| Formula | Symmetry | Method | Result | experimental value |
|---|---|---|---|---|
| cadmium monoantimonide | Pbca | RPBE | cell parameter a 6.702 Å; lattice parameter b 8.528 Å; lattice parameter c 8.851 Å | a = 6.471, b = 8.253, c = 8.526 Å (quoted from Almin, on the paper's own axes) |
| Ba2V2Te2O11 | P21/m | r²SCAN0 | cell parameter a 7.502 Å; lattice parameter b 7.641 Å; lattice parameter c 9.598 Å; unit-cell angle β 93.93 degrees | - |
| NdFeO3 | Pnma | revPBE | cell parameter a 5.740 Å; lattice parameter b 7.855 Å; lattice parameter c 5.495 Å | a = 5.578, b = 7.764, c = 5.455 Å (295 K, powder XRD, on the paper's own axes) |
| thulium(III) phosphate | I41/amd | PBE | cell parameter a 6.887 Å; lattice parameter c 5.990 Å | a = 6.829, c = 5.98 Å (diffraction) |
| blue gold (AuIn2) | - | r²SCANh | cell parameter a 6.545 Å | a = 6.51 Å (CaF2 type) |
| CsCl-type TiCo | - | HSEsol | cell parameter a 2.983 Å | a = 2.986 Å (CsCl type) |
| RbTbSe2 | R-3m | r²SCAN+rVV10 | cell parameter a 4.207 Å; lattice parameter c 23.691 Å | a = 4.22, c = 23.631 Å (153 K, diffraction) |
| L12 Mn3Ir | - | r²SCANh | cell parameter a 3.876 Å | a = 3.82 Å (cubic, paramagnetic state) |